Computed values

Formula & Symmetry & Case & observed & Theory & Mean atomic volume [A^3/atom] \\
\hline
InWO3 & Pm-3m & started as Pm-3m & - & PBEsol & 12.4 \\
La$_{2}$WO$_{6}$ & I$\bar{4}$2m & under biaxial strain of -1% in the (001) plane & unstrained La2WO6 (Pmn21): volume = 15.04 Å³/atom (298 K, diffraction) & CHGNet 0.3.0 (machine-learned potential) & 16.8 \\
PtCrO2 & C2/m & - & - & PBEsol & 10.7 \\
MgZn$_{2}$O$_{3}$ & Imm2 & - & - & PBEsol & 11.8 \\